| Formula | Space group | Case | Theory | Result | experiment |
|---|---|---|---|---|---|
| tetragonal Ru2Ge3 | - | under biaxial strain of +3% in the (001) plane | r2SCAN | V/N 15.8 Å³/atom | unstrained Ru2Ge3 (P-4c2): volume 14.76 Å³/atom (diffraction) |
| HfPtNiGa | P-6m2 | - | HISS | calculated VBM–CBM gap 0.00 eV | - |
| LiHgBiF6 | No. 143 | +1% strain along the [0001] axis, no transverse cell relaxation | mBJ | calculated direct band gap 5.647 eV | - |
| ScNbO4 | C2/m | - | PBEsol | lowest zone-center optical phonon frequency (negative if imaginary) 82.60 1/cm; average electronic part of the relative permittivity 4.663; polarization-averaged long-wavelength refractive index 2.159 | - |